formula; symmetry; case; method; remark; maximum zone-center phonon frequency (no LO-TO splitting) [cm^-1]; expt.
La2FeScO6; R-3; -; PBE; "not the ground state; without LO-TO splitting"; 650; -
2H-SiC; P63mc, No. 186; +1.12% shear strain between [0001] and [1-100]; PBEsol; without LO-TO splitting; 828; unstrained SiC (3-layer polytype, F-43m): highest zone-centre phonon = 795 cm⁻¹ (Raman)
NbSiC2; P63mc; -; LDA; without LO-TO splitting; 718; -
LaOI; P4/nmm, No. 129; -; PBEsol; without LO-TO splitting; 457; -